{"compound": "rhombohedral LuCuO2", "space_group": "No. 166", "method": "r²SCAN+U ΔSCF, scaled to measurement", "estimated energy of Ce³⁺'s lowest 4f-5d absorption [eV]": 2.52}
{"compound": "cubic Cs2BaCaH6", "space_group": "No. 225", "method": "PBEsol ΔSCF, scaled to measurement", "estimated energy of Ce³⁺'s lowest 4f-5d absorption [eV]": 2.17}
{"compound": "YMgSiO4F", "space_group": "C2/c", "method": "r²SCAN+U ΔSCF, scaled to measurement", "estimated energy of Ce³⁺'s lowest 4f-5d absorption [eV]": 3.99}
{"compound": "monoclinic strontium calcium orthosilicate (SrCaSiO4)", "space_group": "No. 14", "method": "r²SCAN+U ΔSCF, scaled to measurement", "estimated energy of Ce³⁺'s lowest 4f-5d absorption [eV]": 3.91}